Simulation summary

Hf2V (space group P-3m1, trigonal) was studied in PET-OMat-S (machine-learned potential), where its C44 equals 37.17 GPa. Within MACE-MPA-0 (machine-learned potential), VTaGe2 (space group R-3m) is found to have a C44 of 113.7 GPa, a ν_VRH of 0.323, a v_L (polycrystal) of 4.697 km/s, an aggregate shear-wave velocity V_S of 2.402 km/s and a Debye temperature derived from elastic moduli of 313.8 K. Within MACE-MPA-0 (machine-learned potential), TiMoRu3Ni3 (space group P4mm, tetragonal) is found to have a C44 of 130.7 GPa, a ν_VRH of 0.316, a v_L (polycrystal) of 5.884 km/s, an aggregate shear-wave velocity V_S of 3.053 km/s and a Debye temperature derived from elastic moduli of 430.1 K. YLaAl2O6 (space group P-3m1, trigonal) was studied in MACE-MPA-0 (machine-learned potential), where its C44 equals 114.7 GPa and its ν_VRH equals 0.389. Within PET-OMat-S (machine-learned potential), tetragonal HfO2 is found to have a C44 of 12.70 GPa and a ν_VRH of 0.359. Measurements on HfO2 (phase not stated) find a Poisson's ratio of 0.2. Within PET-OMat-S (machine-learned potential), Ca2TiVO6 (space group P4/mmm, tetragonal) is found to have a C44 of 84.00 GPa. Within GGA-PBEsol, Te (space group P3121, trigonal) (remark: doubtful) is found to have a C44 of 45.49 GPa, a ν_VRH of 0.236, a v_L (polycrystal) of 3.202 km/s, an aggregate shear-wave velocity V_S of 1.883 km/s and a Debye temperature derived from elastic moduli of 195.6 K. As measured, it has a C44 of 31.8 GPa (single crystal), a Poisson's ratio of 0.33 (hexagonal), a longitudinal speed of sound of 2610 m/s, or 2.61 km/s (hexagonal, 293 K), a transverse speed of sound of 1.41 km/s (polycrystal, 98% dense, ultrasonic pulse-echo) and a Debye temperature of 152 K (calorimetric, handbook value). Within GGA-PBEsol, fcc Ir is found to have a C44 of 286.8 GPa. As measured, it has a C44 of 256 GPa (fcc, 298 K). AuCoIn (space group P63/mmc) was studied in SevenNet-l3i5 (machine-learned potential), where its C44 equals 1.78 GPa. BaSnNb2O6 (space group P4/mmm, tetragonal) was studied in MACE-MPA-0 (machine-learned potential), where its C44 equals 28.44 GPa, its ν_VRH equals 0.371, its v_L (polycrystal) equals 6.169 km/s, its aggregate shear-wave velocity V_S equals 2.790 km/s and its Debye temperature derived from elastic moduli equals 387.5 K. Within PET-MAD-S 1.6 (machine-learned potential), GaBPSb (space group P3m1, trigonal) is found to have a C44 of 43.77 GPa, a ν_VRH of 0.223, a hardness (Vickers, empirical estimate) of 9.088 GPa, a v_L (polycrystal) of 5.781 km/s, an aggregate shear-wave velocity V_S of 3.451 km/s and a Debye temperature derived from elastic moduli of 424.9 K. Ba2SrTi3O9 (space group P-3m1) was studied in SevenNet-l3i5 (machine-learned potential), where its C44 equals 92.99 GPa, its ν_VRH equals 0.249, its v_L (polycrystal) equals 7.254 km/s, its aggregate shear-wave velocity V_S equals 4.194 km/s and its Debye temperature derived from elastic moduli equals 591.7 K. In3La (space group P4/mmm) (on the lattice of Li3La) was studied in r²SCAN, where its C44 equals 15.32 GPa, its ν_VRH equals 0.292, its v_L (polycrystal) equals 3.275 km/s, its aggregate shear-wave velocity V_S equals 1.775 km/s and its Debye temperature derived from elastic moduli equals 194.6 K. Experiment gives unstrained In3La (AuCu3 type, Pm-3m) a Debye temperature of 170 K (calorimetric, specific heat). ScInGa2O6 (space group P-3m1, trigonal) was studied in MACE-MPA-0 (machine-learned potential), where its C44 equals 96.17 GPa, its ν_VRH equals 0.305, its v_L (polycrystal) equals 6.875 km/s, its aggregate shear-wave velocity V_S equals 3.642 km/s and its Debye temperature derived from elastic moduli equals 534.0 K. AgCu2Al (space group P3m1, trigonal) was studied in PET-MAD-S 1.6 (machine-learned potential), where its C44 equals 28.91 GPa. LiMgCl2 (space group P4/mmm, tetragonal) (at 10 GPa) was studied in GGA-PBEsol, where its C44 equals -7.39 GPa. Nb2TaCN2 (space group P3m1, trigonal) was studied in MACE-MPA-0 (machine-learned potential), where its C44 equals 81.55 GPa, its ν_VRH equals 0.333, its v_L (polycrystal) equals 7.108 km/s, its aggregate shear-wave velocity V_S equals 3.557 km/s and its Debye temperature derived from elastic moduli equals 531.3 K. Within PET-MAD-S 1.6 (machine-learned potential), cristobalite-type AlPO4 (space group I-4, tetragonal) is found to have a C44 of 20.13 GPa, a ν_VRH of 0.169, a v_L (polycrystal) of 5.317 km/s, an aggregate shear-wave velocity V_S of 3.357 km/s and a Debye temperature derived from elastic moduli of 441.4 K. When AlPO4 (α-quartz type, P3121) is measured, the Poisson's ratio is 0.09 (298 K, Hill average from single-crystal constants, ultrasonic pulse), the longitudinal speed of sound is 5.29 km/s (298 K, Hill average from single-crystal constants, ultrasonic pulse), the transverse speed of sound is 3.55 km/s (298 K, Hill average from single-crystal constants, ultrasonic pulse) and the Debye temperature is 492.5 K (298 K, from elastic constants, ultrasonic pulse). Within PET-OMat-S (machine-learned potential), FeNiC2O6 (space group R-3, rhombohedral) (remark: not the ground state) is found to have a C44 of 42.94 GPa, a ν_VRH of 0.291, a v_L (polycrystal) of 6.860 km/s, an aggregate shear-wave velocity V_S of 3.723 km/s and a Debye temperature derived from elastic moduli of 578.8 K. Within MACE-MPA-0 (machine-learned potential), Zn2TiGeO6 (space group R3, rhombohedral) is found to have a C44 of 71.80 GPa, a ν_VRH of 0.300, a v_L (polycrystal) of 7.186 km/s, an aggregate shear-wave velocity V_S of 3.841 km/s and a Debye temperature derived from elastic moduli of 587.6 K. LaZnFeO4 (space group R3m, rhombohedral) was studied in PET-OMat-S (machine-learned potential), where its C44 equals 58.70 GPa, its ν_VRH equals 0.347, its v_L (polycrystal) equals 5.790 km/s, its aggregate shear-wave velocity V_S equals 2.803 km/s and its Debye temperature derived from elastic moduli equals 387.9 K. Ni4In7Sb (space group R3m, rhombohedral) was studied in SevenNet-0 (machine-learned potential), where its C44 equals 21.89 GPa, its ν_VRH equals 0.381, its v_L (polycrystal) equals 3.589 km/s, its aggregate shear-wave velocity V_S equals 1.574 km/s and its Debye temperature derived from elastic moduli equals 194.8 K. Ti2MoNi (space group P4/mmm) was studied in EAM (force field), where its C44 equals 87.53 GPa, its ν_VRH equals 0.312, its v_L (polycrystal) equals 5.720 km/s, its aggregate shear-wave velocity V_S equals 2.990 km/s and its Debye temperature derived from elastic moduli equals 399.4 K. Co4AlGe3 (space group R3, rhombohedral) was studied in MACE-MPA-0 (machine-learned potential), where its C44 equals 82.94 GPa, its ν_VRH equals 0.275, its v_L (polycrystal) equals 6.003 km/s, its aggregate shear-wave velocity V_S equals 3.347 km/s and its Debye temperature derived from elastic moduli equals 481.2 K. Within GGA-PBE, V (space group Im-3m, cubic) is found to have a C44 of 27.57 GPa, a ν_VRH of 0.401, a v_L (polycrystal) of 6.117 km/s, an aggregate shear-wave velocity V_S of 2.487 km/s and a Debye temperature derived from elastic moduli of 351.7 K. Experiment gives it a C44 of 43.1 GPa (bcc, single crystal), a Poisson's ratio of 0.365 (isotropic), a longitudinal speed of sound of 6 km/s (polycrystal, 293 K), a transverse speed of sound of 2774 m/s (293 K) and a Debye temperature of 380 K (low-temperature value). Within PBEsol+D3, Zn2HgSeTe2 (space group I-4m2, tetragonal) (on the lattice of Cd2HgSeTe2) is found to have a C44 of 21.41 GPa, a ν_VRH of 0.238, a v_L (polycrystal) of 2.898 km/s, an aggregate shear-wave velocity V_S of 1.699 km/s and a Debye temperature derived from elastic moduli of 176.9 K. ordered Sn0.1Si0.4Ge0.5 (space group I-4, tetragonal) was studied in PET-OMat-S (machine-learned potential), where its C44 equals 56.92 GPa, its ν_VRH equals 0.212, its hardness (Vickers, empirical estimate) equals 7.012 GPa, its v_L (polycrystal) equals 5.475 km/s, its aggregate shear-wave velocity V_S equals 3.308 km/s and its Debye temperature derived from elastic moduli equals 381.4 K. In3P2As (space group P3m1, trigonal) was studied in GFN1-xTB (tight binding), where its C44 equals 17.65 GPa, its ν_VRH equals 0.354, its hardness (Vickers, empirical estimate) equals 3.049 GPa, its v_L (polycrystal) equals 4.256 km/s, its aggregate shear-wave velocity V_S equals 2.024 km/s and its Debye temperature derived from elastic moduli equals 225.9 K. YScAl2O6 (space group P-3m1, trigonal) was studied in MACE-MPA-0+D3(BJ) (machine-learned potential), where its C44 equals 140.4 GPa, its ν_VRH equals 0.290, its v_L (polycrystal) equals 8.396 km/s, its aggregate shear-wave velocity V_S equals 4.565 km/s and its Debye temperature derived from elastic moduli equals 679.7 K. Ge3C (space group P-4m2) was studied in GFN1-xTB (tight binding), where its C44 equals 50.11 GPa, its ν_VRH equals 0.290, its hardness (Vickers, empirical estimate) equals 7.060 GPa, its v_L (polycrystal) equals 5.500 km/s, its aggregate shear-wave velocity V_S equals 2.992 km/s and its Debye temperature derived from elastic moduli equals 377.3 K. Li7Cu2N3 (space group R-3m, rhombohedral) was studied in GGA-PBE, where its C44 equals 24.19 GPa. ordered AlSb0.8As0.2 (space group I-4, tetragonal) was studied in PET-MAD-S 1.6+D3(BJ) (machine-learned potential), where its C44 equals 40.08 GPa, its ν_VRH equals 0.269, its hardness (Vickers, empirical estimate) equals 4.555 GPa, its v_L (polycrystal) equals 4.776 km/s, its aggregate shear-wave velocity V_S equals 2.685 km/s and its Debye temperature derived from elastic moduli equals 294.1 K.